GaInS3 in Cmc2_1, orthorhombic; r²SCAN+D3(BJ); volume: 22.2 Å³ per atom
AlCoPt in P6_3/mmc, hexagonal; LDA (remark: doubtful: it includes the strain energy of another functional's geometry); energy of formation: -0.51 eV per atom
AgAcSO6 in P312, trigonal; r²SCAN; volume: 13.2 Å³ per atom
CrS in P6_3/mmc, hexagonal; LAK (remark: not the ground state); energy of formation: -0.86 eV per atom [experimental value: CrS (phase not stated): formation enthalpy = -37.2 kcal/mol (298 K)]
Ga7N2P5 in I-4m2; r²SCAN; hole mass (harmonic mean over directions): 0.228 m_e; median energy of the optical transitions: 5.186 eV
LaBr3 in Cmcm, on the lattice of NdBr3; HSE06+D3(BJ); theoretical smallest direct gap: 3.850 eV [experimental value: unstrained LaBr3 (P63/m): band gap = 5.9 eV]
Ir3Al in I4/mcm, at 10 GPa; r²SCAN; volume: 13.7 Å³ per atom
Fe2Pd3Pt2Ni in Amm2; r²SCAN; density of states within about 0.2 eV of the Fermi level: 0.820 states/eV per atom; spin polarisation near the Fermi level: -54.64 %; largest spin moment on one atom: 3.245 μB
ordered Hg0.5Zn0.5Se in Cm, monoclinic, Cm-ordered, unlike-pair fraction 54%; Stillinger-Weber (force field); shear modulus (Hill average): 22.82 GPa; Young's modulus (Hill average): 60.68 GPa; highest zone-centre vibration of the computed cell: 315.1 cm⁻¹; energy relative to the Cm order with 58% unlike pairs: 4.361 meV/atom; Poisson's ratio (Hill average): 0.330; longitudinal speed of sound in a polycrystal: 3.591 km/s
AuCl3 in P2_1/c, monoclinic; r²SCAN+D3(BJ); theoretical smallest direct gap: 1.487 eV
AlFe4Si3 in P4/mmm, tetragonal, -2.4% isotropic strain within the (100) plane; MS-PBEl (remark: doubtful: the k-mesh, or the interpolation on it, may be too coarse); density of states within about 0.2 eV of the Fermi level: 0.247 states/eV per atom
PtSn2NbSe8 in P2/m, monoclinic; MS1 (remark: doubtful: it includes the strain energy of another functional's geometry); energy of formation: -0.40 eV per atom
alpha-PbO2-type SnO2; r²SCAN; lattice constant a: 4.739 Å; lattice constant b: 5.753 Å; lattice constant c: 5.248 Å; density: 6.996 g/cm³; mean distance to the nearest neighbour: 2.038 Å; shortest distance from Sn to its first shell of neighbours: 2.038 Å [experimental value: a = 4.714, b = 5.727, c = 5.214 Å (powder, X-ray diffraction, on the paper's own axes); SnO2 (tetragonal, hexagonal or orthorhombic): density = 6.95 g/cm³]
B7N3P3As in Imm2, orthorhombic; PBEsol; volume: 9.2 Å³ per atom
Pd12V2TiTa in I4/mmm, tetragonal; PBEsol; energy of formation: -0.41 eV per atom
TaMoSeTe3 in P3m1, trigonal; r²SCAN+rVV10; density of states within about 0.4 eV of the Fermi level: 0.304 states/eV per atom; spin polarisation near the Fermi level: -13.29 %; largest spin moment on one atom: 0.521 μB
C2H6Cu in P2_1/c, monoclinic; r²SCAN+D3(BJ); mean distance from the Cu site to its 2 nearest neighbours: 2.017 Å
Sc5AsBi4 in Immm, orthorhombic; PET-OMat-S (machine-learned potential); volume: 26.1 Å³ per atom
NiCuTi4 in P4/mmm, tetragonal; MACE-MPA-0 (machine-learned potential); bulk modulus: 147 GPa
ReSnS4 in C2/m, monoclinic, pressurized to 4 GPa; r²SCAN+rVV10; volume: 18.9 Å³ per atom
Sc3HfAg4 in P4/mmm; r²SCAN; volume: 19.8 Å³ per atom
MoWNb2O8 in Cmmm, orthorhombic; PBEsol (remark: doubtful); bulk modulus: 266 GPa
GaSn3 in Pm-3m, cubic; AM05; volume: 24.5 Å³ per atom
ordered HgS0.75Se0.25 in P3m1, trigonal; Stillinger-Weber (force field); lowest optical phonon at the zone centre (negative if imaginary): 35.09 cm⁻¹
ScGa2YN4 in Pmm2; PBEsol; lowest optical phonon at the zone centre (negative if imaginary): 107.3 cm⁻¹; mean electronic relative permittivity: 6.884; onset of strong absorption (10 per μm): 3.057 eV; reflectance at 589 nm: 24.70 %; refractive index at 589 nm: 2.976; extinction coefficient at 589 nm: 0.021
CrTi2HfN4 in R3m, at 4 GPa; PBEsol; change in volume: -1.357 %
NbVF6 in I4/mmm, +1% biaxial strain in the (110) plane; MACE-MPA-0 (machine-learned potential); volume: 17.4 Å³ per atom
Au3Pd3Mn2 in Pmmm, orthorhombic; r²SCAN; bulk modulus: 156 GPa
CsTlPdSe2 in Imm2; HSE06; mean electron mass: 0.66 electron masses
Ga3PdCa2 in Fmmm, orthorhombic; PBEsol; density of states within about 0.4 eV of the Fermi level: 0.481 states/eV per atom
YCa2Se3 in P-3m1, trigonal; PBEsol (remark: without LO-TO splitting); top optical phonon: 242 cm⁻¹
monoclinic NbTe2, +4.5% biaxial strain in (010), no Poisson relaxation; MACE-MPA-0 (machine-learned potential); energy relative to the unstrained cell: 20.99 meV/atom; mean in-plane stress, positive in tension: 2.138 GPa